Simulation summary

Compound & Space group & System & expt. & Theory & Remark & Result \\
\hline
rhombohedral CaCdC$_{2}$O$_{6}$ & R$\bar{3}$ & - & - & DFT (LDA) & - & calculated E$_{gap}$ 3.42 eV \\
Zn2VGe2 & Imm2 & - & - & PET-OMat-S (machine-learned potential) & - & heat of formation 0.12 eV per atom \\
hexagonal TiWCP & P$\bar{6}$m2 & under uniaxial strain of -0.5% in the [0001] direction & - & DFT-PBEsol & - & D(E) averaged from about 0.2 eV below to about 0.2 eV above E$_{F}$ 0.416 states/eV per atom; strain energy 0.289 meV atom⁻¹; uniaxial stress (+ tensile, − compressive) -1.337 GPa \\
cubic Li$_{2}$O (lithia) & Pn$\bar{3}$m & - & Li2O (Fm-3m): band gap 8.0 eV (single crystal) & DFT-r2SCAN & - & calculated E$_{gap}$ 3.24 eV \\
monoclinic NaInI$_{2}$O$_{6}$ & Pc & +0.75% (001) biaxial strain & - & DFT-PBEsol & - & calculated E$_{gap}$ 0.89 eV \\
rhombohedral LiBS$_{2}$ (lithium metathioborate) & R3m & - & - & DFT-PBE & - & CBM effective mass 0.49 m₀ \\
InScAsCl & R3m & at 8 GPa & - & rev-vdW-DF2 & doubtful & CBM effective mass 1.32 m₀ \\
trigonal In$_{2}$NAs & P3m1 & -1% (0001) biaxial strain & - & MACE-MPA-0 (machine-learned potential) & - & atomic volume 21.6 A^3/atom \\
trigonal AlBN$_{2}$ & P3m1 & +1% (0001) biaxial strain & - & PET-MAD-S 1.6 (machine-learned potential) & - & strain energy 2.920 meV atom⁻¹; direction-averaged in-plane stress σ$_{ip}$ (positive for tension) 5.581 GPa \\
caesium silver indium chloride & No. 225 & constrained to the Cs$_2$AgInBr$_6$ lattice & - & DFT-r2SCAN & doubtful & harmonic average of the effective mass of holes over crystal directions 0.867 m₀ \\
cubic Mn$_{3}$NiN (manganese nickel nitride) & Pm$\bar{3}$m & under uniaxial strain of -0.75% in the [001] direction & unstrained Mn3NiN (Pm-3m): volume 11.74 Å³/atom (diffraction) & DFT-PBEsol & - & atomic volume 10.3 A^3/atom \\
monoclinic GeSiN$_{2}$O & Cc & under uniaxial strain of -1% in the [010] direction & - & DFT-PBEsol & doubtful & harmonic average of the effective mass of holes over crystal directions 1.991 m₀ \\
orthorhombic YSc$_{3}$In$_{2}$N$_{6}$ & Pmm2 & - & - & DFT-PBE & - & CBM effective mass 0.39 m₀ \\
MoS2 & - & sheet, +2.4% biaxial strain in its plane & - & DFT (LDA) & - & harmonic average of the effective mass of holes over crystal directions 1.968 m₀ \\
monoclinic In$_{4}$Ga$_{3}$BN$_{8}$ & Pm & - & - & MACE-MPA-0 (machine-learned potential) & without LO-TO splitting & highest optical phonon frequency at Γ 903 cm^-1 \\
monoclinic Ga$_{4}$SnO$_{8}$ & C2/m & +4.5% (100) biaxial strain & - & GFN1-xTB (tight binding) & - & atomic volume 12.1 A^3/atom \\
rhombohedral ZrSi$_{6}$C$_{7}$ & R3m & - & - & DFT-PBE & - & harmonic average of the effective mass of holes over crystal directions 0.925 m₀ \\
monoclinic ordered PtS$_{0.5}$SeTe$_{0.5}$ & Pm & -2.4% (100) biaxial strain & - & PBE+D3(BJ) & - & D(E) averaged from about 0.2 eV below to about 0.2 eV above E$_{F}$ 0.255 states/eV per atom; strain energy 13.78 meV atom⁻¹; direction-averaged in-plane stress σ$_{ip}$ (positive for tension) -4.419 GPa \\
orthorhombic ordered Sn$_{0.25}$Ge$_{0.75}$O$_{2}$ & Cmmm & uniaxial ε_[001] = -4.5%, ε$_{⊥}$ = 0 & - & PBE0@PBE & - & calculated E$_{gap}$ 4.11 eV \\
L12 Pt3Ga & Pm-3m & +1.5% uniaxial strain along [111] & - & r2SCAN+rVV10 & - & D(E) averaged from about 0.2 eV below to about 0.2 eV above E$_{F}$ 0.617 states/eV per atom; mean carrier speed at the Fermi energy 3.652 10⁵ m/s \\
InAgTe2 & P-421m & - & InAgTe2 (chalcopyrite, I-42d): density 6.12 g/cm³ (X-ray) & DFT-r2SCAN & - & unit-cell parameter a 7.290 Å; c-axis length 4.375 Å; density ρ 6.827 g/cm³; mean NN distance 2.882 Å; shortest In–X distance (X in the first shell) 2.953 Å; longest In bond length in the first coordination shell 3.137 Å \\
orthorhombic HfNiSi$_{2}$ & Pmn2$_{1}$ & +1% (001) biaxial strain & - & CHGNet 0.3.0 (machine-learned potential) & - & atomic volume 14.4 A^3/atom \\
TaO2F & P4/mmm & -2.4% uniaxial strain along [001] & - & PET-MAD-S 1.6 (machine-learned potential) & - & strain energy 9.956 meV atom⁻¹; uniaxial stress (+ tensile, − compressive) -9.172 GPa \\
rhombohedral RuNiGe$_{4}$ & R$\bar{3}$m & under uniaxial strain of -1% in the [11$\bar{2}$0] direction & - & DFT-PBEsol & - & D(E) averaged from about 0.2 eV below to about 0.2 eV above E$_{F}$ 0.484 states/eV per atom; strain energy 0.304 meV atom⁻¹; uniaxial stress (+ tensile, − compressive) -0.671 GPa \\
orthorhombic Ni$_{5}$Al$_{3}$ & Cmmm & -1% (001) biaxial strain & - & DFT-PBE & doubtful: the k-mesh, or the interpolation on it, may be too coarse & D(E) averaged from about 0.2 eV below to about 0.2 eV above E$_{F}$ 0.479 states/eV per atom \\
trigonal BaAlSiH & P3m1 & (0001) biaxial strain, ε$_{∥}$ = -2.4%, ε$_{⊥}$ = 0 & - & DFT-PBE & doubtful: it includes the strain energy of another functional's geometry & strain energy 25.12 meV atom⁻¹ \\
tetragonal Ti$_{3}$MoRuCo & P4mm & +1% (001) biaxial strain & - & DFT-PBEsol & - & magnetic moment per atom 0.04 μB per atom \\
monoclinic ordered Ga$_{0.25}$Al$_{0.75}$N & Pm & +2.25% (001) biaxial strain & - & SevenNet-0 (machine-learned potential) & - & strain energy 11.84 meV atom⁻¹; direction-averaged in-plane stress σ$_{ip}$ (positive for tension) 7.628 GPa \\
trigonal MoSiC$_{2}$ & P3m1 & (0001) biaxial strain, ε$_{∥}$ = +1.5%, ε$_{⊥}$ = 0 & - & DFT-PBE & - & D(E) averaged from about 0.2 eV below to about 0.2 eV above E$_{F}$ 0.461 states/eV per atom; strain energy 7.376 meV atom⁻¹; direction-averaged in-plane stress σ$_{ip}$ (positive for tension) 6.662 GPa \\
rhombohedral Ga$_{3}$Al$_{2}$Sb$_{3}$Bi$_{2}$ & R3m & -1% (0001) biaxial strain & - & PET-OMat-S (machine-learned potential) & - & atomic volume 31.0 A^3/atom \\
hexagonal Zr$_{3}$Co$_{3}$Ge$_{2}$Si & P$\bar{6}$ & - & - & SevenNet-l3i5 (machine-learned potential) & - & compression modulus 160 GPa \\
monoclinic ordered NbReSe$_{3.5}$Te$_{0.5}$ & Pm & - & - & PBE+D3(BJ) & - & atomic volume 20.7 A^3/atom \\